Crystal, Symmetry, Case, measured, Method, Remark, Result
Pb4Sb2S5Te2, R-3m, -, -, rev-vdW-DF2, -, average volume per atom 27.8 A^3/atom
rhombohedral PdCo, "R-3m, no. 166", -, "PdCo (alloy, Fm-3m): ordered moment = 2 μB (for Co, neutron diffuse scattering)", LAK, -, D(E) averaged from about 0.2 eV below to about 0.2 eV above EF 0.962 states/eV per atom; average Fermi velocity 3.977 10⁵ m/s; spin polarization near the Fermi level -76.17 %; largest local magnetic moment (spin contribution) 2.133 μB
hexagonal BiBr3, "P6322, no. 182", -1.5% biaxial strain parallel to (0001), unstrained BiBr3 (C2/m): volume = 36.37 Å³/atom (diffraction), PET-OMat-S+D3(BJ) (machine-learned potential), -, average volume per atom 33.0 A^3/atom
monoclinic SnSi2O6, "C2, no. 5", at the lattice parameters of Si2GeO6, -, PBE, -, average nearest-neighbor distance 1.665 Å; average of the 4 shortest interatomic distances from the Sn site 1.946 Å
WC-type VN, P-6m2, -, -, PBE, doubtful, D(E) averaged from about 0.2 eV below to about 0.2 eV above EF 0.152 states/eV per atom
rock-salt RbCl, -, -, band gap = 8.2 eV (NaCl type), GW (G0W0 from PBE), -, computed minimum direct band gap 7.910 eV
orthorhombic PbSc2S4, "Pnma, no. 62", -, "a = 11.659, b = 3.753, c = 13.693 Å (diffraction, on the paper's own axes); PbSc2S4 (orthorhombic): density = 4.711 g/cm³ (X-ray density)", PBE, -, cell length a 11.79 Å; b-axis lattice constant 3.781 Å; c lattice constant 13.76 Å; mass density 4.606 g cm⁻³; average nearest-neighbor distance 2.644 Å
2H-SiC, P63mc, +1.5% biaxial strain in the (10-10) plane, unstrained SiC (P63mc): volume = 10.34 Å³/atom (diffraction), Vashishta (force field), -, average volume per atom 10.4 A^3/atom
Na2Li3F5, I4/mmm, -1.5% biaxial strain in the (001) plane, -, PET-MAD-S 1.6 (machine-learned potential), -, average volume per atom 9.7 A^3/atom
orthorhombic MnVTi, "Imma, no. 74", -, -, MACE-MPA-0 (machine-learned potential), -, min. optical phonon freq. at Γ (imag. as negative) 136.5 cm⁻¹
chalcopyrite AlAgTe2, -, "(001)-plane biaxial strain: +2.25%, cell clamped out of plane", -, LDA, -, mh* (harmonic average over directions) 0.195 m0
orthorhombic AlIn2P2As, "Imm2, no. 44", under uniaxial strain of -1% in the [010] direction, -, PBEsol, doubtful, average electronic part of the relative permittivity 10.85; orientationally averaged refractive index in the long-wavelength limit 3.294
CaC2-I, -, -, CaC2 (P-1): volume = 16.32 Å³/atom (diffraction), rSCAN, -, average volume per atom 15.9 A^3/atom
tetragonal HgAu2SiTe4, "I-42m, no. 121", -, -, r2SCAN+D3(BJ), -, average volume per atom 30.4 A^3/atom
orthorhombic PtReS2Te2, "Imm2, no. 44", -2% biaxial strain parallel to (100), -, PET-OMat-S (machine-learned potential), -, average volume per atom 23.7 A^3/atom
TaNbO5, Pmm2, -, -, rSCAN, -, computed bandgap energy 2.38 eV